{"formula": "Ta₃WS₆", "sg": "R3", "case": "uniaxial strain ∥ [11-20]: +0.8%", "xc": "GGA-PBEsol", "theoretical band-gap energy [eV]": 0.00}
{"formula": "Zr₂TiS₃Se₃", "sg": "R3", "case": "uniaxial strain ∥ [11-20]: -1%", "xc": "LDA", "remark": "doubtful: the gap is so narrow that the bands may be crossed or inverted", "theoretical smallest valence-to-conduction band gap at the same k-point [eV]": 0.532}
{"formula": "VMoN₂", "sg": "Pmma", "xc": "r²SCAN", "mean density of states in a window of roughly ±0.2 eV centred on E_F [states/eV per atom]": 0.484}
{"formula": "Pb4SnSe2Te3", "sg": "Imm2", "case": "+4.5% biaxial strain in the (010) plane", "xc": "LAK", "orientationally averaged effective hole mass (harmonic average) [m_e]": 0.260, "E(ε) − E(0) [meV/atom]": 22.37, "average in-plane stress (σ_xx + σ_yy)/2 (tensile > 0) [GPa]": 1.895}
{"formula": "Nb₈Ni", "sg": "I4/mmm", "xc": "MACE-MPA-0 (machine-learned potential)", "lowest optical-branch frequency at the BZ center (negative for an imaginary mode) [cm⁻¹]": 79.72}
{"formula": "CdCr₂VO₆", "sg": "R3", "case": "R3-type order, 38% pairs of dissimilar atoms", "xc": "r²SCAN", "volume [Å³ per atom]": 10.4}
{"formula": "MgMnRh₂", "sg": "R-3m", "xc": "MS-B86bl", "remark": "doubtful: it includes the strain energy of another functional's geometry", "formation enthalpy [eV atom⁻¹]": -0.40}
{"formula": "Bi-IV", "xc": "HSE", "volume [Å³ per atom]": 31.6, "observed": "Bi (R-3m): volume 35.38 Å³/atom (diffraction)"}
{"formula": "Cs₂PbCrCl₆", "sg": "Fm-3m", "case": "magnetic ordering: ferromagnetic", "xc": "GGA-PBEsol", "length of lattice vector a [Å]": 10.52, "ρ_calc [g/cc]": 4.206, "mean nearest-neighbor separation [Å]": 2.732}
{"formula": "Pt₂FePd", "sg": "Imm2", "case": "same cell size and shape as Pt₂FeCo", "xc": "GGA-PBEsol", "magnetic moment per atom [Bohr magnetons per atom]": 0.89}
{"formula": "CdMnSe₂", "sg": "Cm", "xc": "GGA-PBEsol", "volume [Å³ per atom]": 25.7}
{"formula": "Sc₂Pt₉Ga", "sg": "P4/mmm", "xc": "HSE", "volume [Å³ per atom]": 15.4}
{"formula": "PdAuIn2", "sg": "P-3m1", "xc": "GGA-PBEsol", "mean density of states in a window of roughly ±0.2 eV centred on E_F [states/eV per atom]": 0.406, "average Fermi velocity [10⁵ m/s]": 9.459, "polycrystalline shear modulus in the Voigt-Reuss-Hill approximation [GPa]": 15.72, "Hill-averaged Young's modulus [GPa]": 44.79, "single-crystal elastic constant C11 [GPa]": 104.5, "single-crystal elastic constant C12 [GPa]": 98.87}
{"formula": "Eu₃ScPt₄", "sg": "P4/mmm", "xc": "HSE", "volume [Å³ per atom]": 22.1}
{"formula": "BaAuAg", "sg": "C2/m", "case": "uniaxial strain ∥ [100]: -1.5%", "xc": "r²SCAN", "distance from Au to its farthest first-shell neighbor [Å]": 2.857, "mean transverse normal strain [%]": 0.345}
{"formula": "IrRhGe₄", "sg": "P4/mmm", "xc": "SCAN", "formation enthalpy [eV atom⁻¹]": -0.39}